First-principles data

1. marcasite FeTe$_{2}$, uniaxial strain ε = -1% along [010]: PBE mean atomic volume 21.2 Å³ per atom; vs measured: unstrained FeTe2 (Pnnm): volume 21.44 Å³/atom (diffraction)
2. ordered Sn$_{0.5}$Si$_{0.5}$S$_{2}$ (C2, no. 5): MACE-MPA-0 (machine-learned potential) mean atomic volume 28.3 Å³ per atom
3. HfSiC$_{2}$ (R3m, no. 160): TPSS mean atomic volume 13.2 Å³ per atom
4. lithium iron fluoride LiFeF$_{4}$ (I4$_{1}$/amd, no. 141), at 2.5 GPa: PBE (remark: not the ground state) mean atomic volume 11.2 Å³ per atom